LiLu4AlSe8 (space group F-43m) | DFT (PBEsol) | lattice parameter a 11.23 Å | ρ 6.409 g/cc | average distance from each atom to its closest neighbor 2.543 Å
Hf5NbC6 (space group C2/m), -2% biaxial strain in the (001) plane | DFT (r2SCAN) | lattice parameter a 16.58 Å | unit-cell edge length b 3.191 Å | lattice constant c 5.677 Å | ρ 12.36 g/cc | average distance from each atom to its closest neighbor 2.266 Å | distance from carbon to the closest atom in its first coordination shell 2.247 Å
K5AgS3 (space group P-62m) | DFT (PBE) | lattice parameter a 8.577 Å | lattice constant c 4.736 Å | ρ 2.199 g/cc | average distance from each atom to its closest neighbor 2.900 Å | distance from sulfur to the closest atom in its first coordination shell 2.526 Å | d_max from S to its first coordination shell 2.526 Å
LiNbO3 (space group P21/c), -3% uniaxial strain along [010] | DFT (PBEsol) | lattice parameter a 6.302 Å | unit-cell edge length b 7.945 Å | lattice constant c 9.481 Å | ρ 4.138 g/cc | average distance from each atom to its closest neighbor 1.900 Å | distance from lithium to the closest atom in its first coordination shell 1.900 Å [observed: unstrained LiNbO3 (R3c): density 4.64 g/cm³ (298 K)]
AuGaSSe (space group Cm), -0.5% biaxial strain in the (001) plane | r²SCAN+D3(BJ) | lattice parameter a 10.12 Å | unit-cell edge length b 4.321 Å | lattice constant c 4.084 Å | ρ 7.047 g/cc | average distance from each atom to its closest neighbor 2.377 Å | distance from gallium to the closest atom in its first coordination shell 2.320 Å
PbHfO3 (space group Pbam), -0.5% uniaxial strain along [010] | DFT (PBE) | lattice parameter a 5.909 Å | unit-cell edge length b 11.72 Å | lattice constant c 8.250 Å | ρ 10.09 g/cc | average distance from each atom to its closest neighbor 2.164 Å | distance from hafnium to the closest atom in its first coordination shell 2.045 Å [observed: PbHfO3 (Pbam): a = 5.84, b = 11.706, c = 8.175 Å (diffraction, on the paper's own axes)]
Ba2Pt5Pd5 (space group Cmmm), -1.5% biaxial strain in the (001) plane | DFT (PBEsol) | lattice parameter a 5.342 Å | unit-cell edge length b 9.313 Å | lattice constant c 8.848 Å | ρ 13.45 g/cc | average distance from each atom to its closest neighbor 2.751 Å | distance from palladium to the closest atom in its first coordination shell 2.684 Å
HT-clinoenstatite MgSiO3, +1.5% biaxial strain in the (001) plane | DFT (PBE) | lattice parameter a 10.34 Å | unit-cell edge length b 8.987 Å | lattice constant c 5.358 Å | ρ 2.920 g/cc | average distance from each atom to its closest neighbor 1.715 Å | distance from silicon to the closest atom in its first coordination shell 1.612 Å [observed: unstrained MgSiO3 (enstatite, Pbca): density 3190 kg/m³, or 3.19 g/cm³]